compound; symmetry; system; functional; remark; result; measured
ordered InP0.25As0.5Sb0.25; No. 8; -; PET-MAD-S 1.6+D3(BJ) (machine-learned potential); -; "isotropic shear modulus μ (Hill approximation) 24.23 GPa; modulus of elasticity (Hill average) 63.53 GPa; Hill-averaged Poisson ratio 0.311; estimated Vickers hardness (empirical correlation) 3.659 GPa; longitudinal acoustic velocity (polycrystalline average) 4.009 km/s; polycrystalline shear wave velocity 2.100 km/s"; -
SrPbTi2O6; No. 99; -; PW91; -; harmonic mean of the directional hole effective masses 1.520 m_0; -
MgRhP2; No. 160; -; SevenNet-l3i5 (machine-learned potential); -; "C11 94.45 GPa; C12 102.1 GPa; C13 90.89 GPa; C33 98.21 GPa; C44 -16.97 GPa"; -
La2TiNiO6; Fm-3m; -; r2SCAN; -; largest atomic spin magnetic moment 1.629 Bohr magnetons; La2TiNiO6 (P21/c): ordered moment 2.05 μB (for Ni, 1.5 K, neutron powder diffraction)
ordered Hf0.5Ti0.5Ge; No. 38; +3% biaxial strain in the (001) plane; PBE; -; "density of electronic states g(E) within roughly 0.2 eV on either side of the Fermi level 0.529 states/eV per atom; energy difference ΔE with respect to the unstrained lattice 21.26 meV atom⁻¹; mean biaxial stress (tension positive) 5.593 GPa"; -
TlAuBi2; No. 123; -; PBE; -; "mass per unit volume 12.26 g/cm^3; average distance from each atom to its closest neighbor 3.381 Å; unit-cell edge length a 4.857 Å; c 4.705 Å; mean bond length between the Au site and its 12 nearest neighbours 3.399 Å"; -
NaLi2CuHfSe4; P-42m; -; r2SCAN; -; calculated minimum direct energy gap 2.767 eV; -
ordered Cd0.5Zn0.5S0.5Se0.5; No. 25; +2.25% biaxial strain in the (100) plane; PBE+D3; -; V/N 24.3 Å^3/atom; -
ordered ZnSe0.5Te0.5; No. 156; +1.5% shear strain between [1-100] and [0001]; Stillinger-Weber (force field); -; "energy difference ΔE with respect to the unstrained lattice 0.510 meV atom⁻¹; shear stress τ 0.419 GPa"; -
Sm3InN; No. 221; +0.75% uniaxial strain along [001]; PBE; -; "density of electronic states g(E) within roughly 0.2 eV on either side of the Fermi level 3.972 states/eV per atom; spin polarization P close to the Fermi level 75.29 %; largest atomic spin magnetic moment 5.415 Bohr magnetons; energy difference ΔE with respect to the unstrained lattice 0.296 meV atom⁻¹; stress along the uniaxial loading direction (positive for tension) 0.552 GPa"; -
Nd2O2Se (neodymium oxyselenide); No. 164; +2% biaxial strain in the (0001) plane; PBE; doubtful; energy difference ΔE with respect to the unstrained lattice -49.75 meV atom⁻¹; -
Pb2ZrTiO6; Pmm2; -; PBEsol; -; calculated energy band gap 2.26 eV; -
PbTi2SnO6; No. 123; -; PBEsol; doubtful; electron effective mass m* 0.66 m_0; -
CeSb (cerium monoantimonide); No. 225; +2% biaxial strain in the (001) plane, other dimensions held; LDA; -; total magnetic moment per atom 0.51 μB per atom; unstrained CeSb (field-aligned paramagnetic phase above the 1/3 plateau, Fm-3m): saturation moment per atom 1 μB (single crystal, SQUID magnetometry)
Ru2Co2NiSi10; No. 8; -; MACE-MPA-0 (machine-learned potential); -; V/N 13.8 Å^3/atom; -
Cu6AlSn; No. 25; -1.5% uniaxial strain along [001]; PBEsol; -; "largest Sn–ligand distance in the first coordination shell 2.684 Å; mean ε_trans 0.576 %"; -
W6Ir5Pt; Pmm2; -; PW91; -; V/N 15.3 Å^3/atom; -
ordered W0.75Mo0.25SeTe0.75S0.25; No. 6; +3.38% shear strain between [100] and [010]; PBE+D3(BJ); -; calculated energy band gap 0.66 eV; -
Ba2MgB6O12; No. 148; -; HSE06@PBE; -; calculated energy band gap 6.95 eV; optical gap 6.97 eV (single crystal, UV transmission cut-off)
SrGa3; No. 221; -; PBE+D3(BJ); -; "isotropic shear modulus μ (Hill approximation) 30.02 GPa; modulus of elasticity (Hill average) 72.09 GPa; C11 72.39 GPa; C12 24.00 GPa; C44 34.68 GPa; Hill-averaged Poisson ratio 0.201"; -
ordered Cd1.5Zn1.5CTe; No. 35; +3.6% biaxial strain in the (001) plane, other dimensions held; PBE; -; "average distance from each atom to its closest neighbor 2.377 Å; shortest bond length from Te to its first coordination sphere 2.918 Å; largest Te–ligand distance in the first coordination shell 2.965 Å"; -
Sb2Te3 (antimony tritelluride); -; 2D slab; RPBE; -; CBM depth below vacuum 3.92 eV; -
ScInO3; Cm; -; r2SCAN; -; V/N 12.6 Å^3/atom; -
BaAl2ZrO6; R32; -; SevenNet-l3i5 (machine-learned potential); -; V/N 11.1 Å^3/atom; -